r2SCAN+D4 run on NbBi6O8Cl7 (space group P21/m, monoclinic) finished: shear modulus = 29 GPa, Young's modulus = 72 GPa
r2SCAN+rVV10 run on As2P2S7 (space group P21/c) finished: density = 2.66 g/cm³, energy above competing phases = -7 meV/atom, cohesive energy = 3.39 eV/atom [measured: As2P2S7 (phase not stated): density = 2.61 g/cm³]
r2SCAN run on Co5B2As (space group I4/mcm) finished: density = 8.38 g/cm³, energy above competing phases = 79 meV/atom, cohesive energy = 4.98 eV/atom, states at Fermi level = 0.26 per eV per atom
r2SCAN run on IrLaRb3O6 (space group R-3c, rhombohedral), (11-20) facet finished: surface energy = 0.33 J/m2
r2SCAN run on OsRe4Ta4Ti (space group R-3m, rhombohedral) finished: volume = 15.9 Å³/atom
r2SCAN run on RbLiMn2As2 (space group P4/nmm) finished: largest atomic moment = 4.07 μB, magnetisation = 0.00 T, lead of parallel spins over the best other order = -381 meV per magnetic atom
r2SCAN run on Ga3Pt5 (space group Pbam, orthorhombic) finished: volume = 14.9 Å³/atom [measured: Ga3Pt5 (Cmmm): volume = 14.74 Å³/atom (diffraction)]
r2SCAN+rVV10 run on Rb6C32Te9 (space group Pmm2, orthorhombic) finished: magnetic moment = 0.00 μB/atom
r2SCAN+rVV10 run on PbThI6 (space group P-31c) finished: bulk modulus = 10 GPa
r2SCAN run on AlRu6Ti3Si2 (space group Immm, orthorhombic), (132) facet finished: work function = 4.44 eV
r2SCAN run on Ir3Pb5O14 (space group R-3m, rhombohedral) finished: shear modulus = 76 GPa, Young's modulus = 192 GPa
a learned potential, on slabs that it relaxed and DFT didn't run on CdCu2GeO4 (space group I-42m, tetragonal), face: (0 0 1) finished: mean surface energy of the equilibrium shape, from slabs that a learned potential relaxed and DFT didn't = 0.64 J/m², share of the equilibrium shape on its main form of face, from slabs that a learned potential relaxed and DFT didn't = 37 %, flatness of the equilibrium shape, from slabs that a learned potential relaxed and DFT didn't = 1.27, elongation of the equilibrium shape, from slabs that a learned potential relaxed and DFT didn't = 1, sphericity of the equilibrium shape, from slabs that a learned potential relaxed and DFT didn't = 0.86, share of the equilibrium shape on {001}, from slabs that a learned potential relaxed and DFT didn't = 30 %
r2SCAN+U run on V2TiO6 (space group Cm, monoclinic) finished: volume = 10.9 Å³/atom
r2SCAN run on CuInS2 (space group C222), (101) surface finished: adsorption energy of whole H2 in r2SCAN = -0.06 eV
r2SCAN run on MgPd2Pb (space group Fm-3m), (331) surface finished: surface energy = 0.90 J/m2
HSE06 run on HoZnPO (space group R-3m) (remark: 4f levels left out) finished: computed band gap = 1.93 eV
r2SCAN run on Sn2YGe (space group Cmcm, orthorhombic) finished: volume = 24.6 Å³/atom
r2SCAN run on Ti2CN4 (space group Immm, orthorhombic) finished: volume = 12.4 Å³/atom
r2SCAN+rVV10 run on PtRbCs3Te (space group Pmc21, orthorhombic) (remark: with spin-orbit coupling) finished: energy above competing phases = 66 meV/atom
r2SCAN+U run on TlCa5Co2(SeO3)8 (space group C2) finished: density = 3.86 g/cm³, energy above competing phases = 15 meV/atom
r2SCAN run on PtNiCs4As4 (space group C2/m, monoclinic) finished: computed band gap = 0.62 eV
HSE06 run on HgGa4As4Se (space group R3m) finished: computed least direct gap = 0.99 eV, computed band gap with spin-orbit coupling = 0.86 eV
r2SCAN run on anti-CdCl2-type Y2C finished: formation energy = -0.42 eV/atom
r2SCAN run on Ru4Zn2Si3 (space group I4/mmm) finished: shear modulus = 92 GPa, Young's modulus = 241 GPa